When Al2CuMo (P4/mmm, no. 123) is calculated with MS2, the V/N is 13.8 Å³/atom.
We ran PET-OMAD-S (machine-learned potential) on RbLuRuH6 (F-43m) and found that its V/N is 10.8 Å³/atom.
We ran AM05 on CrTi2 (Cmcm, no. 63) (at p = 8 GPa) and found that its V/N is 13.8 Å³/atom.
We ran PBEsol+D3 on EuGe2-type barium disilicide and found that its V/N is 24.1 Å³/atom. In experiments on it, the volume is 25.20 Å³/atom (diffraction).
When SbInS3 (R3c, no. 161) is calculated with PET-OMat-S (machine-learned potential), the V/N is 25.7 Å³/atom.
We ran TM on OsMgO4 (Pnc2, no. 30) and found that its V/N is 10.7 Å³/atom.
When Zn2Pt3Ta (P4/mmm, no. 123) is calculated with DFT-HSE06, the V/N is 14.9 Å³/atom.
When WTa2CN2 (Cm, no. 8) is calculated with SG4, the V/N is 10.6 Å³/atom.
When Zn2MgBeS4 (P-42m, no. 111) is calculated with DFT-r2SCAN, the V/N is 18.9 Å³/atom.
When MgCu2SiS4 (I-42m) (+0.75% biaxial strain in the (001) plane) is calculated with DFT-PBEsol, the V/N is 18.3 Å³/atom. In experiments on unstrained MgCu2SiS4 (Pmn21), the volume is 18.83 Å³/atom (293 K, diffraction).
We ran DFT-r2SCAN on Cu2O (copper(I) oxide) (Fd-3m, no. 227) and found that its V/N is 24.5 Å³/atom. Measurements on Cu2O (Pn-3m) find a volume of 12.97 Å³/atom (diffraction).
We ran DFT-PBEsol on Ti2N (dititanium nitride) (R-3m, no. 166) (at p = 8 GPa) and found that its V/N is 11.7 Å³/atom. Measurements on Ti2N (I41/amd) at ambient pressure find a volume of 12.58 Å³/atom (diffraction).
We ran DFT-r2SCAN on CuIn4P4Se (R3m) and found that its V/N is 24.6 Å³/atom.
We ran DFT-r2SCAN on ZnKSH (R-3m, no. 166) and found that its V/N is 19.5 Å³/atom.
When Y6SbO12 (R-3, no. 148) is calculated with HSE12s, the V/N is 13.3 Å³/atom.
We ran PBEsol+D3(BJ) on MgCdTe2 (Cm) and found that its V/N is 32.3 Å³/atom.
We ran MACE-MPA-0 (machine-learned potential) on BiOsBa2O6 (R-3, no. 148) (uniaxial [1-100] strain of +0.75%) (remark: not the ground state) and found that its V/N is 15.9 Å³/atom.
When Ga2NiCuCa (I-4m2, no. 119) is calculated with DFT-HSE06, the V/N is 17.7 Å³/atom.
We ran DFT-HSE06 on rock-salt indium monotelluride (under biaxial strain of +1.2% in the (111) plane) (remark: doubtful: the k-mesh, or the interpolation on it, may be too coarse) and found that its V/N is 30.3 Å³/atom. In experiments on unstrained InTe (Fm-3m), the volume is 29.22 Å³/atom (diffraction).
When BaPt2As (I-42d) is calculated with LAK, the V/N is 28.8 Å³/atom.
When Tl2Ba2O5 (Ima2, no. 46) is calculated with DFT-HSE06, the V/N is 18.1 Å³/atom. When Tl2Ba2O5 (Pnma) is measured, the volume is 18.17 Å³/atom (diffraction).
When LiKO (I4/mmm, no. 139) is calculated with MACE-MPA-0 (machine-learned potential), the V/N is 20.5 Å³/atom.
We ran PET-MAD-S 1.6+D3(BJ) (machine-learned potential) on Bi2OS2 (P4/nmm, no. 129) (under biaxial strain of +1% in the (001) plane) and found that its V/N is 21.9 Å³/atom.
We ran PET-OMAD-S (machine-learned potential) on Au7Zn (Fm-3m) and found that its V/N is 16.6 Å³/atom.
We ran DFT-r2SCAN on LuRbS2 (P6_3/mmc, no. 194) and found that its V/N is 26.1 Å³/atom. Experiment gives LuRbS2 (R-3m) a volume of 26.25 Å³/atom (293 K, diffraction).
When Mg5SSeTe3 (R3m, no. 160) is calculated with BEEF-vdW, the V/N is 30.7 Å³/atom.
We ran MACE-MPA-0 (machine-learned potential) on Al5RhMoNb (Pmm2, no. 25) and found that its V/N is 15.1 Å³/atom.
We ran vdW-DF2 on ordered GaTe0.25S0.75 (P3m1, no. 156) (under biaxial strain of -2.25% in the (0001) plane) and found that its V/N is 26.0 Å³/atom.
When NbTiHfN3 (I4mm, no. 107) is calculated with HSE12s, the V/N is 10.5 Å³/atom.
When Cu3CaSi (I4mm, no. 107) is calculated with PET-OMat-S (machine-learned potential), the V/N is 16.6 Å³/atom.
We ran r²SCAN+rVV10 on AgLaMgY (F-43m, no. 216) and found that its V/N is 27.3 Å³/atom.
We ran DFT-HSE06 on ScYCSe (P6_3mc, no. 186) and found that its V/N is 18.2 Å³/atom.